DFT results

VMo2 (space group P-3m1, trigonal)
functional: SCAN
density of states within about 0.2 eV of the Fermi energy: 0.539 states/eV per atom
average electron speed at the Fermi level: 6.388 10⁵ m/s
energy difference ΔE with respect to the I4/mmm phase: 12.16 meV/atom

GdHgAsO (space group P4/nmm)
functional: PBEsol
magnetic moment per atom: 1.75 Bohr magnetons per atom

IrAl7 (space group Fm-3m, cubic)
functional: r2SCAN
density of states within about 0.2 eV of the Fermi energy: 0.379 states/eV per atom

CuVO3 (space group Im-3), -2% biaxial strain in the (001) plane
functional: BEEF-vdW
density of states within about 0.4 eV of the Fermi energy: 0.499 states/eV per atom

Ag2Ge4O9 (space group Pca21)
functional: HISS
atomic volume: 12.4 Å3/atom

Hf2MoCoIr2Si3 (space group Amm2, orthorhombic)
functional: PBEsol
magnetic moment per atom: 0.03 Bohr magnetons per atom

Se2S (space group P21), -2.4% biaxial strain in the (001) plane
functional: rev-vdW-DF2
remark: doubtful: it relaxed to a cell whose proportions differ from the given one's by over 8%
calculated band-gap energy: 1.15 eV

Hg2Cd4S3Se3 (space group P3m1, trigonal), -0.8% biaxial strain in the (0001) plane
functional: r2SCAN
energy relative to the unstrained structure: 1.147 meV/atom
average in-plane normal stress (+ tensile, − compressive): -0.724 GPa

Ba2IrO4 (space group I4/mmm, tetragonal), +0.8% biaxial strain in the (100) plane
functional: PBEsol
atomic volume: 15.1 Å3/atom

Cu4Cd2SiGeS8 (space group Amm2), on the lattice of Cu4Zn2SiGeS8
functional: r2SCAN
average distance from each atom to its closest neighbor: 2.223 Å
mean distance between the cadmium site and the 4 closest atoms: 2.479 Å

Sc4SnSe3 (space group Cmmm)
functional: r2SCAN
density of states within about 0.2 eV of the Fermi energy: 0.451 states/eV per atom
polycrystalline shear modulus in the Voigt-Reuss-Hill approximation: 47.87 GPa
Young's modulus E in the Hill approximation: 119.2 GPa
νH: 0.245
longitudinal sound speed in the polycrystalline material: 5.265 km s⁻¹
S-wave velocity of the polycrystalline material: 3.058 km s⁻¹

defect chalcopyrite cadmium aluminum selenide (space group I-4, tetragonal), +1.6% biaxial strain in the (001) plane, other dimensions held
functional: r2SCAN
energy relative to the unstrained structure: 2.957 meV/atom
average in-plane normal stress (+ tensile, − compressive): 1.213 GPa

SiMnSe4 (space group C2/m, monoclinic), -1% biaxial strain in the (100) plane
functional: rVV10
a-axis lattice constant: 13.32 Å
cell length b: 3.517 Å
lattice parameter c: 6.194 Å
ρ: 5.144 g/cc
average distance from each atom to its closest neighbor: 2.487 Å
d_min(Se–first shell): 2.487 Å

NaIF (space group I4/mmm, tetragonal)
functional: SevenNet-0 (machine-learned potential)
formation energy: -1.71 eV atom⁻¹

KAgC2N2 (space group R-3m)
functional: PBEsol
atomic volume: 23.0 Å3/atom
measured: KAgC2N2 (P-31c): volume 23.02 Å³/atom (diffraction)

Ni3Ir4 (space group I4/mmm, tetragonal)
functional: r2SCAN
a-axis lattice constant: 2.697 Å
lattice parameter c: 24.54 Å
ρ: 17.59 g/cc
average distance from each atom to its closest neighbor: 2.545 Å

Sn3Te (space group P4/mmm, tetragonal)
functional: PBEsol
589 nm reflectivity: 82.86 %
n(589 nm): 1.795
extinction coefficient κ (λ = 589 nm): 5.838
n(193 nm): 0.816
extinction coefficient κ (λ = 193 nm): 2.229

ordered ZrS0.2Se1.8 (space group P3m1, trigonal), -3% biaxial strain in the (0001) plane, other dimensions held
functional: r²SCAN+D3(BJ)
remark: doubtful: two programs disagree under rVV10
energy relative to the unstrained structure: 22.05 meV/atom

NaLiMgZrSe4 (space group P2/m, monoclinic), -1.5% uniaxial strain along [100], other dimensions held
functional: SCAN
electron effective mass m*: 0.48 m_e

TiAu2In (space group P4/mmm, tetragonal)
functional: PBEsol
lowest optical-branch frequency at the BZ center (negative for an imaginary mode): 62.77 cm-1

Ir4CuNi3 (space group Fmm2, orthorhombic)
functional: PET-OMat-S (machine-learned potential)
atomic volume: 13.0 Å3/atom

Ir5Au (space group P4/mmm, tetragonal)
functional: PBEsol
atomic volume: 14.6 Å3/atom

NbW2S6 (space group Cm)
functional: MACE-MPA-0 (machine-learned potential)
remark: doubtful: it includes the strain energy of another functional's geometry
formation energy: -0.87 eV atom⁻¹

epsilon-indium(III) sulfide, +5.4% shear strain between [11-20] and [1-100]
functional: HSE06
average distance from each atom to its closest neighbor: 2.540 Å
d_min(S–first shell): 2.525 Å
longest S bond length in the first coordination shell: 2.766 Å

stannite-type CuMn2InSe4, -0.5% uniaxial strain along [110]
functional: HSE06
atomic volume: 25.3 Å3/atom

B6P3AsSb2 (space group P3m1, trigonal)
functional: r2SCAN
electron effective mass m*: 0.35 m_e

NaSeO2F (space group P21/m, monoclinic)
functional: HSE06
a-axis lattice constant: 3.756 Å
cell length b: 5.840 Å
lattice parameter c: 7.089 Å
ρ: 3.272 g/cc
average distance from each atom to its closest neighbor: 1.836 Å
lattice parameter β (conventional cell): 93.21 °

Pb2HfSe4 (space group I4/mmm)
functional: SCAN+rVV10
remark: doubtful: it includes the strain energy of another functional's geometry
formation energy: -0.69 eV atom⁻¹

AgInSn (space group F-43m, cubic)
functional: vdW-DF3-opt1
formation energy: 0.14 eV atom⁻¹

CoAu5Al2Bi2 (space group P3m1), on the lattice of CoAu5In2Bi2
functional: PBEsol
remark: doubtful
density of states within about 0.2 eV of the Fermi energy: 0.486 states/eV per atom

Au8Ag (space group I4/mmm), +0.5% uniaxial strain along [110]
functional: PET-OMat-S (machine-learned potential)
atomic volume: 18.0 Å3/atom

VW3Se6Te2 (space group P-6m2, hexagonal)
functional: r²SCAN+D3(BJ)+SOC
magnetic moment per atom: 0.08 Bohr magnetons per atom